{"formula": "Hg1 Sc2 Tl1", "sg": "Fm3̄m, cubic", "xc": "r2SCAN", "volume [Å³/atom]": 22.2}
{"formula": "Co4 Si7 Ti4", "sg": "I4/mmm, tetragonal", "xc": "r2SCAN", "volume [Å³/atom]": 12.6}
{"formula": "C₂₄H₂₂N₂O₂₂V₂", "sg": "P1̄, triclinic", "xc": "r²SCAN+rVV10", "volume [Å³/atom]": 9.5}
{"formula": "Bi1 Br6 Rb2 Tl1", "sg": "P2₁/c, monoclinic", "xc": "r²SCAN+rVV10", "volume [Å³/atom]": 37.3}
{"formula": "As1 Sc1 Se1", "sg": "I4/mmm, tetragonal", "xc": "r2SCAN", "volume [Å³/atom]": 19.7}
{"formula": "C1 Ir1 Rh2 Y1", "sg": "P4/mmm, tetragonal", "xc": "r2SCAN", "volume [Å³/atom]": 14.5}
{"formula": "SrLa2HfO6", "sg": "R3", "xc": "r2SCAN", "volume [Å³/atom]": 15.9}
{"formula": "Co1 Fe1 Pt2", "sg": "Cmmm, orthorhombic", "xc": "r2SCAN", "volume [Å³/atom]": 13.7}
{"formula": "Au1 La1 Te2", "sg": "P4̄2₁m, tetragonal", "xc": "r²SCAN+rVV10", "volume [Å³/atom]": 31.6}
{"formula": "Ag1 Ni9 V2", "sg": "P4/mmm, tetragonal", "xc": "r2SCAN", "volume [Å³/atom]": 11.2}
{"formula": "C24H30S2Se4", "sg": "P-1", "experimental value": "volume 10.24 Å³/atom (100 K, diffraction)", "xc": "r²SCAN+rVV10", "volume [Å³/atom]": 9.8}
{"formula": "La3 N5 V1", "sg": "I4/mcm, tetragonal", "xc": "r2SCAN", "volume [Å³/atom]": 15.0}
{"formula": "Cl6 Na2 Tb1 Tl1", "sg": "R3, rhombohedral", "xc": "r²SCAN+rVV10", "volume [Å³/atom]": 27.7}
{"formula": "Co4 Mg1 Zr1", "sg": "F4̄3m, cubic", "xc": "r2SCAN", "volume [Å³/atom]": 13.5}
{"formula": "Co1 Ir4 Sc5", "sg": "P4/mmm, tetragonal", "xc": "r2SCAN", "volume [Å³/atom]": 16.4}
{"formula": "Mg2AgSn", "sg": "P4/mmm", "xc": "r2SCAN", "volume [Å³/atom]": 20.4}
{"formula": "Fe4 Mo1 Ta1", "sg": "F4̄3m, cubic", "xc": "r2SCAN", "volume [Å³/atom]": 13.2}
{"formula": "PrSc3(BO3)4", "sg": "C2/c", "experimental value": "volume 11.00 Å³/atom (diffraction)", "xc": "r2SCAN", "volume [Å³/atom]": 11.1}
{"formula": "C4 O2 Zr9", "sg": "P3̄c1, trigonal", "xc": "r2SCAN", "volume [Å³/atom]": 15.1}
{"formula": "In4 La5 Pd1", "sg": "P4/mmm, tetragonal", "xc": "r2SCAN", "volume [Å³/atom]": 29.6}
{"formula": "Mg1 O10 P2 V2", "sg": "C2, monoclinic", "xc": "r²SCAN+U", "volume [Å³/atom]": 12.3}
{"formula": "Cu2 Pt3 W1", "sg": "P4/mmm, tetragonal", "xc": "r2SCAN", "volume [Å³/atom]": 14.1}
{"formula": "YZrO3", "sg": "C2", "xc": "r2SCAN", "volume [Å³/atom]": 13.8}
{"formula": "Ca5Sb3", "sg": "P63/mcm", "experimental value": "volume 31.02 Å³/atom (diffraction)", "xc": "r²SCAN+rVV10", "volume [Å³/atom]": 30.5}
{"formula": "S2 Sn3 Te2", "sg": "C2/m, monoclinic", "xc": "r²SCAN+rVV10", "volume [Å³/atom]": 28.7}
{"formula": "B3 H12 N1", "sg": "Cmcm, orthorhombic", "experimental value": "volume 7.75 Å³/atom (150 K, diffraction)", "xc": "r²SCAN+rVV10", "volume [Å³/atom]": 7.2}
{"formula": "KFeAlH6", "sg": "P312", "xc": "r2SCAN", "volume [Å³/atom]": 10.4}
{"formula": "MgIr4Zn2Ga", "sg": "P4/mmm", "xc": "r2SCAN", "volume [Å³/atom]": 13.8}
{"formula": "C₂₀H₁₂F₄N₂", "sg": "P2₁/c, monoclinic", "xc": "r²SCAN+rVV10", "volume [Å³/atom]": 9.6}
{"formula": "In2 Mg1 Rh4 Sc1", "sg": "P4/mmm, tetragonal", "xc": "r2SCAN", "volume [Å³/atom]": 15.9}
{"formula": "Ag9 Ca3 La2", "sg": "C222, orthorhombic", "xc": "r2SCAN", "volume [Å³/atom]": 23.3}
{"formula": "Ca1 Ga2 Pt2", "sg": "P4/nmm, tetragonal", "xc": "r2SCAN", "volume [Å³/atom]": 18.6}